We ran r²SCAN on Li3Cl2At [Imm2] (+2.4% biaxial strain in the (001) plane) and found that its calculated smallest valence-to-conduction band gap at the same k-point is 4.066 eV.
We ran r²SCANh+SOC on Ba₄BrHN₂ [R3̄m] (-0.75% (0001) biaxial strain) and found that its calculated smallest valence-to-conduction band gap at the same k-point is 1.988 eV.
We ran GGA-PBEsol on BeZnGe2N4 [I-4] (at 4.5 GPa) and found that its calculated smallest valence-to-conduction band gap at the same k-point is 2.503 eV.
When BrCl₃Sb₄Se₄ [P3m1] (ε_[11̄00] = -1.2%, uniaxial) is calculated with rVV10, the calculated smallest valence-to-conduction band gap at the same k-point is 0.758 eV.
We ran HISS+SOC on As₂B₄PSb [R3m] and found that its calculated smallest valence-to-conduction band gap at the same k-point is 2.839 eV.
We ran evGW0@r²SCAN on Ba₂SSeTe₂ [P1] (+2.4% (001) biaxial strain) and found that its calculated smallest valence-to-conduction band gap at the same k-point is 2.294 eV.
We ran evGW0@r²SCAN on SSe₂Sr₃ [P3̄m1] and found that its calculated smallest valence-to-conduction band gap at the same k-point is 4.587 eV.
When F₂FrK [R3̄m] (-3.6% (0001) biaxial strain) is calculated with CAM-B3LYP, the calculated smallest valence-to-conduction band gap at the same k-point is 10.31 eV.
When Al₂As₅B₂In [R3m] (sheared by +2.25% between the [112̄0] and [0001] axes) is calculated with HSE, the calculated smallest valence-to-conduction band gap at the same k-point is 0.153 eV.
We ran HSE on Bi2ScO4F [C2/m] (on the lattice of Bi2TlO4F) and found that its calculated smallest valence-to-conduction band gap at the same k-point is 3.795 eV.
We ran LDA on AsGa₃PSb [Cm] and found that its calculated smallest valence-to-conduction band gap at the same k-point is 0.220 eV.
When MgGeAs2 [Pna21] is calculated with DD-RSH-CAM, the calculated smallest valence-to-conduction band gap at the same k-point is 1.669 eV.
When MgO₆Sc₂Sn [R3] (external pressure of 4 GPa) is calculated with SCAN, the calculated smallest valence-to-conduction band gap at the same k-point is 4.694 eV.
We ran HSE on tetragonal HfO₂ (external pressure of 5 GPa) and found that its calculated smallest valence-to-conduction band gap at the same k-point is 6.481 eV. Measurements on HfO2 (phase not stated) at ambient pressure find a smallest direct gap of 5.9 eV.
We ran HSE12s on ClH₃Si [Pmn2₁] and found that its calculated smallest valence-to-conduction band gap at the same k-point is 6.697 eV.
When GaInS₂ [Cm] is calculated with HSEsol, the calculated smallest valence-to-conduction band gap at the same k-point is 2.523 eV.
When BIn₂P₃ [I4̄m2] (ε_[001] = +3%, uniaxial) is calculated with PBE0, the calculated smallest valence-to-conduction band gap at the same k-point is 1.760 eV.
When Sr2SnO4 [P21/m] (at 4 GPa) is calculated with GW (G0W0@r²SCAN), the calculated smallest valence-to-conduction band gap at the same k-point is 4.706 eV. Measurements on Sr2SnO4 (Cmce) at ambient pressure find an optical gap of 4.6 eV (roughly, at an unstated temperature, by optical absorption).
We ran PBEsol0 on K6O2S [P-31m] (at 3 GPa) and found that its calculated smallest valence-to-conduction band gap at the same k-point is 2.997 eV.
When BrCa₂N [R3̄m] is calculated with sX-LDA, the calculated smallest valence-to-conduction band gap at the same k-point is 3.173 eV.
When GeS₆Se₂Sn₃ [P3m1] is calculated with r²SCAN0+SOC, the calculated smallest valence-to-conduction band gap at the same k-point is 2.209 eV.
When Mg₄N₆NbTa [Cm] (external pressure of 10 GPa) is calculated with HSE, the calculated smallest valence-to-conduction band gap at the same k-point is 2.823 eV.
When HgPbSSe [P3m1] is calculated with LDA, the calculated smallest valence-to-conduction band gap at the same k-point is 0.836 eV.
We ran HSE on Au₄SSe₃Sn₂Te₂ [P1] and found that its calculated smallest valence-to-conduction band gap at the same k-point is 1.144 eV.